Calculated properties

DFT (PBEsol) predicts that Ir5B4 (P63/mmc) (+3% biaxial strain in the (0001) plane, other dimensions held) has a calculated energy band gap of 0.00 eV.
DFT (PBEsol) gives Cu₂ZnSnS₄ (I4̄, #82) (-1% uniaxial strain along [001]) a mean atomic volume of 19.4 Å^3/atom. As measured, unstrained Cu2ZnSnS4 (I-4) has a volume of 20.02 Å³/atom (293 K, diffraction).
PBE+D3(BJ) gives VW2MoS8 (P3m1) a magnetic moment per atom of 0.07 μB per atom.
r²SCAN+D3(BJ) predicts that Al₂TeSe (P3m1, #156) has a mh* (harmonic average over directions) of 0.437 m0, a G_Hill of 16.65 GPa, a Hill-averaged Young's modulus of 41.51 GPa, a C11 of 87.15 GPa and a C12 of 23.29 GPa.